Computed values

Cu<sub>2</sub>GeSSe<sub>2</sub> [Cmc2<sub>1</sub>] | r²SCAN | unit-cell edge length a 11.58 Å | lattice parameter b 6.660 Å | lattice parameter c 6.350 Å | density 5.288 g/cm^3 | mean nearest-neighbor separation 2.300 Å | minimum first-shell coordination distance d<sub>min</sub> of Se 2.350 Å
triclinic SrCuAgGeSSe3 [P1] | r²SCAN | unit-cell edge length a 6.269 Å | lattice parameter b 6.331 Å | lattice parameter c 6.332 Å | density 5.228 g/cm^3 | mean nearest-neighbor separation 2.449 Å
CaPbSe<sub>2</sub> [R-3m] | r²SCAN | unit-cell edge length a 4.282 Å | lattice parameter c 21.21 Å | density 5.994 g/cm^3 | mean nearest-neighbor separation 3.013 Å
Li<sub>7</sub>TaO<sub>6</sub> [R3], +2.4% (0001) biaxial strain | r²SCAN | unit-cell edge length a 5.648 Å | lattice parameter c 14.34 Å | density 4.093 g/cm^3 | mean nearest-neighbor separation 1.947 Å | minimum first-shell coordination distance d<sub>min</sub> of Ta 1.985 Å | maximum first-shell Ta–neighbour separation r<sub>max</sub> 2.039 Å
Co<sub>4</sub>Ni<sub>4</sub>AsP<sub>3</sub> [I4mm] | r²SCAN | unit-cell edge length a 4.919 Å | lattice parameter c 11.17 Å | density 7.842 g/cm^3 | mean nearest-neighbor separation 2.173 Å | minimum first-shell coordination distance d<sub>min</sub> of As 2.213 Å | maximum first-shell As–neighbour separation r<sub>max</sub> 2.541 Å
BaSrMgMoO<sub>6</sub> [F-43m] | r²SCAN | unit-cell edge length a 8.002 Å | density 5.719 g/cm^3 | mean nearest-neighbor separation 2.118 Å
Na<sub>2</sub>Cu<sub>2</sub>ZrTe<sub>4</sub> [C2/m] | r²SCAN | unit-cell edge length a 15.31 Å | lattice parameter b 4.120 Å | lattice parameter c 8.017 Å | density 5.532 g/cm^3 | mean nearest-neighbor separation 2.780 Å | lattice angle β of the conventional cell 113.1 °
beta-Ti<sub>3</sub>Au | r²SCAN | unit-cell edge length a 5.084 Å | density 8.608 g/cm^3 | mean nearest-neighbor separation 2.617 Å | average distance from Au to its 12 nearest neighbors 2.842 Å; vs lab value: a = 5.096 Å (A15, X-ray diffraction)
Zr<sub>2</sub>SnS<sub>6</sub> [C2/m] | r²SCAN+rVV10 | unit-cell edge length a 13.39 Å | lattice parameter b 3.662 Å | lattice parameter c 8.764 Å | density 3.939 g/cm^3 | mean nearest-neighbor separation 2.538 Å | lattice angle β of the conventional cell 104.6 °
α-GeTe [R3m] | PBEsol | unit-cell edge length a 4.160 Å | lattice parameter c 10.42 Å | density 6.388 g/cm^3 | mean nearest-neighbor separation 2.836 Å | average distance from Te to its 6 nearest neighbors 2.970 Å; vs lab value: a = 4.162, c = 10.672 Å (polycrystal, 295 K, XRD), density 6.2 g/cm³ (approximate)
Mg<sub>3</sub>ZnO<sub>4</sub> [P-6m2], pressure: 1.5 GPa | r²SCAN | unit-cell edge length a 3.465 Å | lattice parameter c 8.413 Å | density 3.841 g/cm^3 | mean nearest-neighbor separation 2.000 Å | minimum first-shell coordination distance d<sub>min</sub> of Mg 2.000 Å | maximum first-shell Mg–neighbour separation r<sub>max</sub> 2.106 Å
TaMo8 [I4/mmm], at 1.5 GPa | r²SCAN | unit-cell edge length a 9.480 Å | lattice parameter c 3.160 Å | density 11.09 g/cm^3 | mean nearest-neighbor separation 2.713 Å | minimum first-shell coordination distance d<sub>min</sub> of Ta 2.761 Å | maximum first-shell Ta–neighbour separation r<sub>max</sub> 2.761 Å
wurtzite MgSe [P63mc], +1.5% biaxial strain in the (11-20) plane | r²SCAN | unit-cell edge length a 4.255 Å | lattice parameter c 6.916 Å | density 3.210 g/cm^3 | mean nearest-neighbor separation 2.583 Å | minimum first-shell coordination distance d<sub>min</sub> of Mg 2.583 Å | maximum first-shell Mg–neighbour separation r<sub>max</sub> 2.599 Å; vs lab value: unstrained MgSe (hexagonal, P63mc): a = 4.145, c = 6.723 Å; unstrained MgSe (rock salt, Fm-3m): density 4.21 g/cm³
Ta4Mo [P-1] | r²SCAN | unit-cell edge length a 3.245 Å | lattice parameter b 5.440 Å | lattice parameter c 5.441 Å | density 15.54 g/cm^3 | mean nearest-neighbor separation 2.766 Å | average distance from Mo to its 8 nearest neighbors 2.767 Å
Cd<sub>2</sub>Si<sub>2</sub>P<sub>3</sub>As [C2] | r²SCAN | unit-cell edge length a 12.01 Å | lattice parameter b 5.730 Å | lattice parameter c 5.770 Å | density 4.259 g/cm^3 | mean nearest-neighbor separation 2.345 Å | lattice angle β of the conventional cell 118.2 °
SnS [I4/m] | PBEsol | unit-cell edge length a 11.09 Å | lattice parameter c 3.727 Å | density 4.373 g/cm^3 | mean nearest-neighbor separation 2.572 Å | average distance from S to its 4 nearest neighbors 2.709 Å; vs lab value: SnS (herzenbergite, Pnma): density 5.22 g/cm³